First-principles data

Ag (Fm-3m), +1.5% biaxial strain in the (110) plane; WC; DOS near EF (about ±0.2 eV) 0.273 states/eV per atom; mean Fermi velocity ⟨vF⟩ 13.94 10⁵ m/s
La₄Au₃Li (Pmm2, No. 25); vdW-DF-cx; DOS near EF (about ±0.2 eV) 0.979 states/eV per atom
TiAl₂Pt (P4/mmm, No. 123); DFT (r2SCAN) (remark: doubtful: it includes the strain energy of another functional's geometry); ΔHf -0.82 eV per atom
Ba₂AgMg₄Al₃ (P-4m2, No. 115); DFT (PBEsol); volume per atom 26.7 Å³/atom
W₃S₂Se₂Te₂ (P3m1, No. 156); r2SCAN+D3(BJ) (remark: doubtful: the gap is so narrow that the bands may be crossed or inverted); calculated band gap 0.03 eV
BaSb₂O₆ (C2/c, No. 15); DFT (r2SCAN); electron effective mass 0.42 m_0
PdGa5 (I4/mcm), +6.75% shear strain between [110] and [001]; DFT (LDA); DOS near EF (about ±0.4 eV) 0.280 states/eV per atom
NbTe₄ (P4/mcc, No. 124), uniaxial [001] strain of +2.25%; TM; volume per atom 29.1 Å³/atom; vs experiment: unstrained NbTe4 (P4/mcc): volume 27.67 Å³/atom (diffraction)
Ca₂Au₄Zn₃Ga (P-4m2, No. 115), under uniaxial strain of -4.5% in the [110] direction, other dimensions fixed; MS-B86bl (remark: doubtful); DOS near EF (about ±0.2 eV) 0.393 states/eV per atom
Fe₃PtPdNi₇ (Pmmm, No. 47), [010]–[001] shear strain: +3.6%; DFT (PBEsol); calculated band gap 0.00 eV
Al₄ZrGeS₁₀ (Amm2, No. 38), +0.5% (100) biaxial strain; DFT (PBEsol); calculated band gap 0.58 eV
Mg₄Sn₃ (Immm, No. 71), under an applied pressure of 2 GPa; hybrid DFT (HSE06); volume per atom 22.5 Å³/atom
Zn₂Fe₃Ge (R-3m, No. 166), lattice fixed to that of Mg₂Fe₃Ge; PBEsol+DMFT; largest screened d-shell local moment in the paramagnetic phase 1.753 Bohr magnetons; largest equal-time local magnetic moment of any d shell 2.283 Bohr magnetons
NiCuAl (Imma), at 4.5 GPa; MACE-MPA-0 (machine-learned potential); volume per atom 12.3 Å³/atom
Mg4HgTe5 (R-3m), at 4 GPa; DFT (LDA); DOS near EF (about ±0.2 eV) 0.199 states/eV per atom
CsCl-type CaO, under an applied pressure of 4 GPa; r2SCAN50; calculated band gap 8.03 eV; vs experiment: CaO (Fm-3m) at ambient pressure: band gap 6.9 eV (direct, optical)
Pd₇Cd (Fm-3m, No. 225), -2.4% (110) biaxial strain; DFT (LDA); calculated band gap 0.00 eV
AgC4P3 (Ima2); rev-vdW-DF2; volume per atom 19.9 Å³/atom
In₄PAsSb₂ (Ama2, No. 40); PET-OMAD-S (machine-learned potential); ΔHf -0.11 eV per atom
Zn₇PbSe₇Te (P3m1, No. 156); revPBE0; calculated band gap 1.77 eV
Mn₂SSe₂ (R-3m, No. 166); rev-vdW-DF2; volume per atom 18.4 Å³/atom
Sr2SH2 (P-3m1), +2.25% shear strain between [1-100] and [0001]; DFT (PBEsol); median energy of optical excitations 6.349 eV; energy difference ΔE with respect to the unstrained lattice 1.026 meV/atom; shear stress component 0.722 GPa
ZnP₂ (R3m, No. 160), lattice fixed to that of HgP₂; rev-vdW-DF2; Hill-averaged shear modulus GH 12.17 GPa; Hill-averaged Young's modulus 29.41 GPa; elastic stiffness constant C11 89.91 GPa; elastic stiffness constant C12 9.68 GPa; elastic stiffness constant C13 0.99 GPa; vs experiment: ZnP2 (P43212): shear modulus 39.3 GPa (by ultrasound, on a single crystal)
Au₄MnSe₄ (I-42m, No. 121); hybrid DFT (HSE06); net magnetic moment μ 0.44 Bohr magnetons per atom